First-principles data

## Au₄Fe (C2/m)
r2SCAN results
volume: 16.8 Å³ per atom

## CoSr₅P₄ (P4̄m2)
r2SCAN results
volume: 27.5 Å³ per atom

## SnOF₂ (Immm)
HSE06 results
volume: 14.6 Å³ per atom

## Co₂O₅P (P4₁22)
r2SCAN results
volume: 10.8 Å³ per atom

## La5CuTi2O7S5 (Pmm2)
r2SCAN results
volume: 18.0 Å³ per atom
observed: La5CuTi2O7S5 (Pnma): volume = 17.51 Å³/atom (diffraction)

## RuScAu₂O₆ (Pmma)
r2SCAN results
volume: 12.6 Å³ per atom

## ScZn₃AgSe₅ (R3m)
r2SCAN+rVV10 results
volume: 22.4 Å³ per atom

## BaNaP (P6₃/mmc)
r2SCAN results
volume: 28.6 Å³ per atom
observed: BaNaP (P-62m): volume = 28.37 Å³/atom (diffraction)

## ScTi3N5 (P-1)
r2SCAN results
volume: 10.9 Å³ per atom

## CrTeI (P3m1)
r2SCAN+rVV10 results
volume: 29.5 Å³ per atom

## Cu4WO5 (C2/m)
r2SCAN results
volume: 12.9 Å³ per atom

## Sn₃In₂RuNb (R3m)
r2SCAN results
volume: 22.6 Å³ per atom